NaTaO3 [R-3c, #167] by r2SCAN+rVV10 => volume per atom 11.7 Å^3/atom [experimental value: NaTaO3 (Pnma): volume 12.54 Å³/atom (diffraction)]
RaCuH2 [I4/mcm, #140] by r2SCAN => volume per atom 17.2 Å^3/atom
NbSbO4 [C2/c, #15] by HSE06 => volume per atom 13.7 Å^3/atom [experimental value: NbSbO4 (Pna21): volume 13.47 Å³/atom (diffraction)]
3R-CuRhO2 by HSE06 => volume per atom 11.7 Å^3/atom [experimental value: volume 11.71 Å³/atom (diffraction)]